GGA-PBE predicts that cotunnite-type strontium dihydride in Pnma has an E_f of -0.54 eV/atom. Experimentally, it has a formation enthalpy of -176 kJ/mol (298 K, calorimetry). r2SCAN+D4 predicts that cubic barium metastannate in Pm-3m has an E_f of -2.52 eV/atom. r²SCAN gives half-Heusler HfPtSn an E_f of -1.10 eV/atom. PBE+D3 predicts that tantalum(IV) chloride (TaCl4) in C2/m has an E_f of -1.43 eV/atom. Experiment gives it a formation enthalpy of -705 kJ/mol (monoclinic, 298 K). revPBE+D3 predicts that full-Heusler Pd2HfGa has an E_f of -0.74 eV/atom. PBE0 gives zinc-blende beryllium selenide an E_f of -0.94 eV/atom. optB88-vdW gives wurtz-stannite AgCd2GaS4 an E_f of -0.61 eV/atom. vdW-DF-cx predicts that Li2EuGeS4 in I-42m has an E_f of -1.30 eV/atom. r²SCAN predicts that Tl2Te3 in Cc has an E_f of -0.20 eV/atom. In the lab, Tl2Te3 (C2/c) shows a formation enthalpy of -90.2 kJ/mol (at 298 K, by electromotive force measurements). SCAN predicts that AlB2-type niobium diboride in P6/mmm has an E_f of -0.72 eV/atom. Measurements on it find a formation enthalpy of -251.2 kJ/mol (298 K). B3LYP gives L21 Pd2ZrSn an E_f of -0.78 eV/atom. PET-OMat (a learned potential that was trained on PBE), at its own relaxed structure and not DFT's gives Zr5Ge3 in P63/mcm an E_f of -0.81 eV/atom. LDA predicts that Sr2SnS3F2 in Pnma has an E_f of -2.33 eV/atom. B3LYP gives Cs2AgVS4 in Fddd an E_f of -1.20 eV/atom. vdW-DF-cx gives YNi2B2C in I4/mmm an E_f of -0.57 eV/atom. vdW-DF-cx predicts that calcite-type FeBO3 in R-3c has an E_f of -1.87 eV/atom.